Simulation summary

Compound, Space group, Case, expt., Method, Bulk modulus B [GPa]
AuSbSr₂, No. 225, -, -, PET-OMat-S (machine-learned potential), 37
AgAuBi8, C222, -, -, MACE-MPA-0 (machine-learned potential), 50
EuZn, No. 62, on the lattice of EuAg, -, PET-OMat-S (machine-learned potential), 23
La₂Pd₄SiSn₃, No. 115, -, -, r2SCAN, 104
VMnFeAl, F-43m, -, -, PBEsol, 225
PbBi2S4, R-3m, -, "PbBi2S4 (galenobismutite, Pnma): bulk modulus = 43.9 GPa (single crystal, single-crystal X-ray diffraction)", r2SCAN+rVV10, 39
Ga₅La₃Pd, No. 189, -, -, PET-OMat-S (machine-learned potential), 62
NbCo4Al, F-43m, -, -, HSE06, 243
AsAuS₄, No. 15, -, -, SevenNet-l3i5 (machine-learned potential), 14
Ge₂Pt₂Y, No. 129, -, -, PBEsol, 144
MgO, -, -, "bulk modulus = 160 GPa (periclase, isothermal)", LDA, 161
auricupride (AuCu₃), -, -, bulk modulus = 152 GPa, PBEsol, 168